DFT results

Formula & Symmetry & System & Functional & Remark & Result & experimental value \\
\hline
Ir$_2$MgO$_4$ & Fd$\bar{3}$m, No. 227 & (001) biaxial strain, ε = +2% & PBEsol & - & density ρ 9.576 g/cm3; average nearest-neighbor distance 2.064 Å; shortest center-to-vertex distance in the O coordination polyhedron 2.060 Å; maximum distance from O to its first-shell neighbors 2.080 Å; ε$_{zz}$ (z normal to the (001) plane) -2.915 % & - \\
NbWS4 & P-6m2 & on the lattice of NbWSe4 & PBE & - & density of states within about 0.2 eV of the Fermi energy 0.510 states/eV per atom & - \\
Al$_2$Mn$_2$PbSn & P4mm, No. 99 & - & LDA & - & E$_{form}$ 0.06 eV/atom & - \\
CsSbP2 & Fd-3m & - & PBEsol & - & E$_{form}$ 0.52 eV/atom & - \\
CuI$_4$Na$_3$ & P$\bar{4}$3m, No. 215 & - & r2SCAN & - & softest optical mode frequency at q = 0 (negative if unstable) 26.01 cm⁻¹; average high-frequency dielectric constant 3.023 & - \\
HgPbSe$_2$ & P$\bar{6}$m2, No. 187 & - & rev-vdW-DF2 & - & E$_{form}$ -0.10 eV/atom & - \\
MnSbSe2I & C2/m & spins alternating (001) planes & HSE06 & - & calculated minimum direct band gap 1.623 eV; max. atomic spin moment m$_s$ 4.493 μB & - \\
MoAg6 & Fm-3m & -1.5% uniaxial strain along [111], other dimensions held & PBEsol & - & average nearest-neighbor distance 2.818 Å; shortest center-to-vertex distance in the Ag coordination polyhedron 2.818 Å; maximum distance from Ag to its first-shell neighbors 2.846 Å & - \\
Pb3Si2C3 & P3m1 & - & rev-vdW-DF2 & doubtful: it includes the strain energy of another functional's geometry & E$_{form}$ 0.87 eV/atom & - \\
GaInO$_6$Sc$_2$ & R3, No. 146 & - & PBEsol & doubtful & harmonic average of the effective mass of holes over crystal directions 1.445 m0 & - \\
t-hafnium oxide & - & - & SevenNet-0+D3(BJ) (machine-learned potential) & - & total energy relative to the CaF₂-type structure -17.56 meV/atom & - \\
Li$_2$O (lithium oxide) & Fm$\bar{3}$m, No. 225 & (111) biaxial strain, ε = -2% & PBE & without LO-TO splitting & ω$_{max}$(Γ) 547 cm⁻¹ & unstrained Li2O (antifluorite, Fm-3m): highest zone-centre phonon = 520 cm⁻¹ (powder, Raman spectroscopy) \\
Cu4ClI3 & Cm & - & PBEsol & - & volume 24.3 Å^3/atom & - \\
MoO$_6$Sr$_2$Ti & I4/m, No. 87 & (110) biaxial strain, ε = +1% & MACE-MPA-0 (machine-learned potential) & - & volume 13.0 Å^3/atom & - \\
B1 yttrium nitride & - & - & r2SCAN & - & calculated minimum direct band gap 1.005 eV & smallest direct gap = 1.45 eV (powder, optical absorption edge) \\
orthorhombic Cu2GeSiSr2 & Pmm2 & (001) in-plane biaxial strain of +2% & PBEsol & - & density of states within about 0.2 eV of the Fermi energy 0.517 states/eV per atom; ΔE vs. the undeformed cell 3.959 meV/atom; half-trace of the in-plane stress tensor (compression negative) 1.605 GPa & - \\
HfIn$_2$MgO$_6$ & P$\bar{6}$m2, No. 187 & - & PBE & - & calculated E$_g$ 0.36 eV & - \\
BaK$_2$MgO$_8$P$_2$ & P$\bar{3}$m1, No. 164 & (0001) biaxial strain, ε = -1% & PBEsol & - & ΔE vs. the undeformed cell 2.118 meV/atom; half-trace of the in-plane stress tensor (compression negative) -2.252 GPa & - \\
Bi$_3$Ir & Im$\bar{3}$, No. 204 & - & PET-OMat-S (machine-learned potential) & - & v$_L$ (polycrystal) 3.307 km s⁻¹; shear sound speed (polycrystalline) 1.801 km s⁻¹; Debye temperature from elastic wave velocities 193.3 K & - \\
CoAl (cobalt aluminide) & R$\bar{3}$m, No. 166 & FM & r2SCAN & doubtful & volume 12.4 Å^3/atom & - \\
AlBGa$_2$N$_4$ & P$\bar{6}$m2, No. 187 & - & RPBE & - & electron effective mass 0.35 m0 & - \\
CrSi (chromium monosilicide) & F$\bar{4}$3m, No. 216 & - & PBE & - & E$_{form}$ 1.03 eV/atom & CrSi (P213): formation enthalpy = -53.3 kJ/mol (298 K, Knudsen effusion mass spectrometry) \\
BInP$_2$ & P$\bar{6}$m2, No. 187 & in the unit cell of GaBP$_2$ & rev-vdW-DF2 & - & average nearest-neighbor distance 2.088 Å; mean distance between the indium site and the 3 closest atoms 2.088 Å & - \\
CN$_3$Zr$_4$ & Cmmm, No. 65 & - & SevenNet-0 (machine-learned potential) & - & volume 12.5 Å^3/atom & - \\